Computed values

DFT (r2SCAN) gives tetragonal La2Pd4Al3Si (space group P-4m2, tetragonal) (+2.4% biaxial strain in the (100) plane) a lattice parameter c of 10.32 Å, a mass density of 6.798 g/cc, a ⟨dNN⟩ of 2.667 Å, a shortest center-to-vertex distance in the Pd coordination polyhedron of 2.493 Å, a longest Pd–X distance (X = first-shell neighbor) of 2.609 Å and an out-of-plane strain ε⊥ for the (100) orientation of -2.280 %. SG4 gives hexagonal xenon (Xe) (space group P63/mmc, hexagonal) (at 6 GPa) a calculated smallest direct gap of 6.429 eV. When Xe (Fm-3m) at ambient pressure is measured, the band gap is 9.28 eV (experimental value quoted from Haensel et al.). WC predicts that cubic Ru2NiAl (space group Fm-3m, cubic) (remark: doubtful: it includes the strain energy of another functional's geometry) has a ΔEf of -0.15 eV atom⁻¹. hybrid DFT (HSE06) gives orthorhombic Y2TaAs3O (space group Immm, orthorhombic) an electronic DOS in a window of about ±0.2 eV centered on the Fermi energy of 0.071 states/eV per atom, a G_VRH of 49.61 GPa, a Young's modulus E in the Hill approximation of 129.4 GPa, a VRH Poisson's ratio of 0.304, a vL (polycrystal) of 5.120 km/s and a polycrystalline transverse sound velocity of 2.716 km/s. N12 predicts that hexagonal URhSn (space group P-62m, hexagonal) has a V/N of 20.6 Å^3/atom. DFT (r2SCAN) gives orthorhombic antimonic oxide (Sb2O5) (space group Pbam, orthorhombic) a ΔEf of -1.42 eV atom⁻¹. Experimentally, Sb2O5 (C2/c) has a formation enthalpy of -971.9 kJ/mol (298 K, Barin thermochemical tables). DFT (r2SCAN) predicts that tetragonal LiCa4TaNb2O12 (space group I4/mmm, tetragonal) has a ΔEf of -3.05 eV atom⁻¹. PET-OMat-S (machine-learned potential) predicts that rhombohedral Cd6S5Te (space group R3, rhombohedral) has a ΔEf of -0.60 eV atom⁻¹. MACE-MPA-0 (machine-learned potential) predicts that theta-aluminum(III) oxide (+3.6% uniaxial strain along [100]) has an energy relative to the unstrained structure of 7.296 meV atom⁻¹ and a uniaxial tensile stress (negative in compression) of 6.733 GPa. N12 predicts that YSb2O4Cl (space group P4/mmm) has a ΔEf of -2.06 eV atom⁻¹. DFT (LDA) predicts that trigonal Ca2SeF2 (space group P-3m1, trigonal) (remark: without LO-TO splitting) has a maximum zone-center phonon frequency (no LO-TO splitting) of 322 cm-1. DFT (r2SCAN) gives Ni5Cu2Al7 (space group Cmmm) (remark: doubtful: it includes the strain energy of another functional's geometry) a ΔEf of -0.57 eV atom⁻¹. PET-OMat-S (machine-learned potential) gives monoclinic La2PdPtAl2N2 (space group P21/m, monoclinic) a V/N of 17.7 Å^3/atom. DFT-PBEsol predicts that Hf3Ta3Si4 (space group Amm2) (on the lattice of Ti3Ta3Si4) has an electronic DOS in a window of about ±0.2 eV centered on the Fermi energy of 0.287 states/eV per atom. DFT-PBEsol gives trigonal NaLi2AcP2 (space group P-3m1, trigonal) (+1.6% uniaxial strain along [0001]) an optical transition energy (median) of 3.441 eV, an energy relative to the unstrained structure of 1.192 meV atom⁻¹ and a uniaxial tensile stress (negative in compression) of 1.249 GPa. DFT (r2SCAN) predicts that orthorhombic Ag2Te3 (space group Fdd2, orthorhombic) has a V/N of 31.1 Å^3/atom. HSE06+D3(BJ) predicts that monoclinic C28H18N2O2 (space group P21/c, monoclinic) has a calculated smallest direct gap of 1.145 eV. Experimentally, C28H18N2O2 (P21/c) has an optical gap of 1.7 eV (film, UV-vis absorption edge). BLYP gives orthorhombic Co5Fe (space group Cmmm, orthorhombic) (on the lattice of Cu5Fe) a net magnetic moment μ of 1.80 Bohr magnetons per atom. SevenNet-0 (machine-learned potential) gives tetragonal Sc6In2ON (space group P4/mmm, tetragonal) a V/N of 17.7 Å^3/atom. rSCAN gives trigonal Al3NiRh (space group P3m1, trigonal) an electronic DOS in a window of about ±0.2 eV centered on the Fermi energy of 0.377 states/eV per atom. rev-vdW-DF2 gives monoclinic Sn2TiTe6 (space group C2/m, monoclinic) a V/N of 30.3 Å^3/atom. PBEsol+SOC gives triclinic C14H22CuN4 (space group P-1, triclinic) (remark: doubtful) an electron band mass of 4.94 m_0. HSE06+D3 predicts that monoclinic benzene (C6H6) (space group P21/c, monoclinic) has a minimum optical phonon frequency ω_min at the Γ point (imaginary modes negative) of 47.84 cm-1. DFT (r2SCAN) predicts that RhNiCu3Al5 (space group P4mm) (+2% biaxial strain in the (100) plane) has an electronic DOS in a window of about ±0.2 eV centered on the Fermi energy of 0.290 states/eV per atom, an energy relative to the unstrained structure of 3.849 meV atom⁻¹ and a mean in-plane stress σ∥ (positive = tensile) of 2.317 GPa.